Simulation summary

Q: What does r²SCAN give for monoclinic CuNiGe$_{3}$O$_{8}$ [Cm, No. 8]?
A: The volume per atom is 10 Å³ per atom.

Q: What does HSE06 give for rhombohedral Pt$_{3}$Cu$_{2}$ [R-3m, No. 166] (at 8 GPa)?
A: The volume per atom is 14 Å³ per atom.

Q: What does MACE-MPA-0 (machine-learned potential) give for orthorhombic HfTa$_{2}$Ge$_{2}$Si$_{4}$ [C222, No. 21]?
A: The volume per atom is 16 Å³ per atom.

Q: What does SOGGA give for Hg2Be4S3Se3 [P3m1]?
A: The volume per atom is 19 Å³ per atom.

Q: What does PET-MAD-S 1.6 (machine-learned potential) give for hexagonal BaCdGe [P6$_{3}$/mmc, No. 194]?
A: The volume per atom is 30 Å³ per atom.
In the lab, it shows a volume of 29.99 Å³/atom (diffraction).

Q: What does r²SCAN give for Cs2NaInBr2Cl4 [I4/mmm]?
A: The volume per atom is 31 Å³ per atom.

Task: estimate the PET-OMAD-S (machine-learned potential) result for LaGa3 [Pmmn].
Answer: volume per atom 21 Å³ per atom

Q: What does HSE06 give for Hf2Si [I4/mcm] (+2% uniaxial strain along [110])?
A: The volume per atom is 19 Å³ per atom.

Task: estimate the PBEsol+SOC result for cubic IrAuIn$_{2}$ [Fm-3m, No. 225].
Answer: volume per atom 18 Å³ per atom

Q: What does PBEsol give for anatase (titanium dioxide) (+1% uniaxial strain along [110])?
A: The volume per atom is 11 Å³ per atom.
In the lab, unstrained TiO2 (I41/amd) shows a volume of 12.01 Å³/atom (diffraction).

Q: What does r2SCAN+rVV10 give for tetragonal Y$_{4}$NiCu$_{3}$ [P4/mmm, No. 123]?
A: The volume per atom is 20 Å³ per atom.

Task: estimate the rMS-RPBEl result for TiGe2 [I4/mmm].
Answer: volume per atom 16 Å³ per atom
In the lab, TiGe2 (Fddd) shows a volume of 15.97 Å³/atom (diffraction).

Q: What does PBEsol give for Ta₂WCN₂ [Pm, No. 6]?
A: The volume per atom is 11 Å³ per atom.

Q: What does MACE-MPA-0 (machine-learned potential) give for Eu2PdCuP2 [P-6m2]?
A: The volume per atom is 20 Å³ per atom.

Q: What does PBEsol give for orthorhombic Y$_{2}$Ir$_{2}$Cd [Immm, No. 71]?
A: The volume per atom is 21 Å³ per atom.

Task: estimate the optB88-vdW result for tetragonal YPt$_{2}$NiB [P4/mmm, No. 123].
Answer: volume per atom 15 Å³ per atom

Q: What does PBEsol give for rhombohedral NaNCO [R-3, No. 148]?
A: The volume per atom is 18 Å³ per atom.

Q: What does r2SCAN+SOC give for tetragonal Ta$_{3}$Nb$_{4}$ [I4/mmm, No. 139]?
A: The volume per atom is 18 Å³ per atom.

Task: estimate the PBEsol result for BaAl2SiSe6 [P1] (+1.2% biaxial strain in the (010) plane).
Answer: volume per atom 26 Å³ per atom

Task: estimate the PBEsol result for hexagonal TiPdGe [P-62m, No. 189] (-0.5% uniaxial strain along [11-20]).
Answer: volume per atom 15 Å³ per atom
Measurements on unstrained TiPdGe (P-62m) find a volume of 15.52 Å³/atom (293 K, diffraction).

Q: What does GFN1-xTB (tight binding) give for orthorhombic In$_{5}$NP$_{3}$As [Imm2, No. 44]?
A: The volume per atom is 25 Å³ per atom.

Q: What does PBEsol give for trigonal Cd$_{6}$S$_{3}$Se$_{2}$Te [P31m, No. 157]?
A: The volume per atom is 27 Å³ per atom.

Q: What does MEAM (force field) give for B19 VPt [Pmma] (-0.8% uniaxial strain along [010])?
A: The volume per atom is 14 Å³ per atom.
In experiments on unstrained VPt (P4/mmm), the volume is 14.08 Å³/atom (diffraction).

Task: estimate the PBEsol result for MgZnSe2 [P3m1] (-1% uniaxial strain along [0001]).
Answer: volume per atom 24 Å³ per atom

Task: estimate the r²SCAN result for orthorhombic MoPt$_{2}$ [Immm, No. 71].
Answer: volume per atom 15 Å³ per atom
Experimentally, it has a volume of 14.77 Å³/atom (diffraction).

Q: What does r²SCAN give for Mg4S3Te [Cm]?
A: The volume per atom is 25 Å³ per atom.

Q: What does rSCAN give for BaCaIn₂Al₂Te₈ [P422] (biaxially strained by -3% in the (001) plane)?
A: The volume per atom is 34 Å³ per atom.

Task: estimate the r²SCAN result for BaSr2CaSe3S [Pm].
Answer: volume per atom 30 Å³ per atom

Q: What does r2SCAN+SOC give for Ti3Mo3Sb2 [R32]?
A: The volume per atom is 17 Å³ per atom.

Q: What does r2SCAN+rVV10+SOC give for rhombohedral cesium bifluoride [R-3m, No. 166]?
A: The volume per atom is 23 Å³ per atom.

Task: estimate the PBEsol result for monoclinic barium metavanadate [C2/m, No. 12].
Answer: volume per atom 18 Å³ per atom

Task: estimate the PBEsol result for tetragonal Al$_{2}$BP$_{2}$As [I-4m2, No. 119] (-2.4% biaxial strain in the (001) plane).
Answer: volume per atom 17 Å³ per atom